First-principles data

formula  symmetry  case  measured  theory  remark  result
Ir10NiAg  I4/mmm, #139  -  -  DFT (PBEsol)  -  DOS within ~0.4 eV of E_F 1.026 states/eV per atom; G_H 183.6 GPa; isotropic Young's modulus in the Voigt–Reuss–Hill (VRH) scheme 464.4 GPa; ω_max(Γ) of the simulation cell 226.7 cm^-1; formation energy referenced to the P4/mmm phases of Ir5Ni and Ir5Ag 35.31 meV/atom; Poisson's ratio (Hill) 0.265
gallium monoarsenide  P6_3/mmc, #194  -  -  vdW-DF3-opt1  -  DOS within ~0.2 eV of E_F 0.435 states/eV per atom
cubic spinel MgV2O4  -  ε_[001] = +0.8%, uniaxial  unstrained MgV2O4 (Fd-3m): volume = 10.66 Å³/atom (diffraction)  DFT (PBEsol)  not the ground state  cell volume per atom 10.4 A^3/atom
Mg3Hg2Se5  R3m, #160  -  -  DFT (PBEsol)  -  cell volume per atom 27.2 A^3/atom
LaCuO3  R-3c  -1% biaxial strain in the (10-10) plane  unstrained LaCuO3 (R-3c): volume = 11.54 Å³/atom (diffraction)  DFT-LDA  -  cell volume per atom 11.0 A^3/atom
Ca2HfVSb4  P2/m, #10  -  -  rVV10  -  DOS within ~0.2 eV of E_F 0.575 states/eV per atom; spin polarisation near the Fermi level 61.15 %; highest spin moment of any atom 1.735 Bohr magnetons
MgGa2S3Se  P1  -  -  r2SCAN meta-GGA  -  cell volume per atom 23.1 A^3/atom
Rb2BaThSe4  P2/m, #10  -  -  PET-OMat-S (machine-learned potential)  -  lowest zone-centre optic mode frequency (negative when imaginary) 41.05 cm^-1